Calculated properties

1. titanium trialuminide (TiAl$_{3}$), thin (100)-oriented layer, ~10 Å thick, outermost Al replaced by Ga: PBE workfunction 4.32 eV
2. SnPb3O4 [I4mm], sheet, 1 layer: HSE06@PBE calculated bandgap 3.33 eV
3. Cd$_{4}$ZnSe$_{4}$Te [#8], neutral vacant selenium site (site 3 of 4), 30 atoms per supercell, pure elements as reference: PBE E$_{form}$ 2.68 eV
4. Cu$_{3}$CdAl$_{8}$ [#65]: PBE N(E) within ~0.4 eV of E$_{F}$ 0.277 states/eV per atom
5. In$_{4}$TeSe$_{2}$S, 2D sheet: PBE mixing energy relative to isostructural In$_{4}$Se$_{3}$S and In$_{4}$Te$_{3}$S sheets 0.980 meV per atom
6. Hf$_{2}$Se$_{3}$Te [#156], neutral antisite selenium on the tellurium sublattice, 24 atoms per supercell, pure elements as reference: PBE+D3(BJ) E$_{form}$ -0.79 eV
7. α-quartz GeO2 [P3221]: r2SCAN calculated bandgap 4.10 eV [observed: band gap 6.6 eV (hexagonal, quartz type)]
8. GaAlPSb [P3m1]: PET-OMat-S (machine-learned potential) (remark: without LO-TO splitting) ω$_{max}$(Γ) 396 cm-1
9. B$_{4}$PN$_{3}$ [#215]: PBE hole effective mass (harmonic mean over directions) 0.423 mₑ, G$_{H}$ 261.2 GPa, Hill-averaged Young's modulus 596.6 GPa, highest zone-center phonon frequency of the computed cell 1153 cm-1, mixing energy relative to BN and BP in the F$\bar{4}$3m structure 480.5 meV per atom
10. SnSi$_{3}$Ge$_{4}$ [#215], neutral vacant tin site, 32 atoms per supercell, pure elements as reference: optB88-vdW (remark: doubtful: it includes the strain energy of another functional's geometry) E$_{form}$ 1.79 eV
11. Nb5VN6 [P-6]: MACE-MPA-0 (machine-learned potential) formation energy -0.90 eV per atom
12. 4H-tin disulfide [#186], 2D sheet, 4L: r2SCAN+rVV10 ionisation energy 6.92 eV [observed: SnS2 (P-3m1): ionisation energy 6.44 eV (single crystal, 300 K, slight surface contamination, possible band bending, XPS)]
13. Y2Sc3N5 [I4/mmm]: PBE (remark: doubtful: it includes the strain energy of another functional's geometry) formation energy -1.78 eV per atom
14. VAlO3 [R-3], (0001) surface, 18.2 Å film: PBE workfunction 3.10 eV
15. InBi [P4/nmm]: PBE V/N 31.3 Å^3/atom [observed: volume 29.88 Å³/atom (diffraction)]
16. Be$_{3}$Te$_{2}$S [#9]: PET-MAD-S 1.6 (machine-learned potential) mixing energy relative to BeS and BeTe in the F$\bar{4}$3m structure 59.32 meV per atom
17. rock-salt RbCl [Fm-3m], (001) surface, 6.5 Å film: vdW-DF-cx calculated bandgap 5.46 eV [observed: bulk RbCl (NaCl type, Fm-3m): band gap 8.2 eV]
18. Hf$_{3}$TiC$_{4}$ [#166], nitrogen atom occupying a carbon lattice site (next to 3 Hf and 3 Ti), 1 of 16 replaced: SevenNet-0 (machine-learned potential) ΔE$_{sub}$ -2.09 eV
19. 2H-tungsten diselenide [#194], neutral vacant selenium site, Se-rich limit, 24-atom supercell: r2SCAN+rVV10 (remark: doubtful: it includes the strain energy of another functional's geometry) E$_{form}$ 3.17 eV
20. TiHf2O6 [C222], Ag substituting for Hf, 25% Ag: PBEsol average distance from the impurity site to the 4 nearest atoms 1.938 Å, volumetric strain based on volume per atom -10.46 %
21. GaAl$_{6}$As$_{7}$ [#8], neutral antisite arsenic on the aluminum sublattice (site 3 of 6), 42-atom host supercell: RPBE calculated HOMO-LUMO energy gap ΔE$_{HL}$ 0.367 eV
22. Ga$_{5}$P$_{2}$As$_{3}$ [#44]: PBEsol (remark: doubtful) low-frequency dielectric constant 14.5
23. NaBiSSe [#160], neutral vacant sodium site, 28-atom host supercell: PBEsol mean outward relaxation of the nearest neighbours around the defect 0.055 Å, largest displacement magnitude among host-lattice atoms 0.090 Å
24. hexagonal WSi2 [P6422], (0001) surface, 11.1 Å film: rev-vdW-DF2 (remark: doubtful: it includes the strain energy of another functional's geometry) γ$_{surf}$ 2.17 J m-2
25. (10$\bar{1}$0) hcp hafnium surface, 13.7 Å thick: PBE N(E) within ~0.2 eV of E$_{F}$ 1.166 states/eV per atom
26. ZrW2 [I41/amd], neutral W-on-Zr antisite, under -2.4% of biaxial strain in the (001) plane, 24-atom cell, W-rich: LAK (remark: doubtful: it includes the strain energy of another functional's geometry) E$_{form}$ 1.14 eV
27. (110) L10 NiFe surface, 7.0 Å thick: PBEsol net magnetic moment μ 1.67 Bohr magnetons per atom
28. TaVC2 [R-3m], Zr substituting for Ta, 1 in 7: r2SCAN N(E) within ~0.4 eV of E$_{F}$ 0.410 states/eV per atom
29. InAlO$_{3}$ [#161]: SevenNet-l3i5 (machine-learned potential) lowest q = 0 optical phonon frequency ν$_{opt}$ (minus sign if imaginary) 145.2 cm-1
30. cubic silver oxide, neutral interstitial lithium, Ag-rich limit, 24-atom supercell: PBE (remark: doubtful: it includes the strain energy of another functional's geometry) E$_{form}$ -1.53 eV
31. GaAl$_{2}$N$_{3}$ [#8], neutral vacant gallium site (site 2 of 2), 36-atom host supercell: PBEsol net μ$_{spin}$ per cell 3 μB, largest single-site spin moment (m$_{max}$) 0.226 μB
32. CoNi$_{2}$Si$_{6}$ [#71]: PBE formation energy -0.37 eV per atom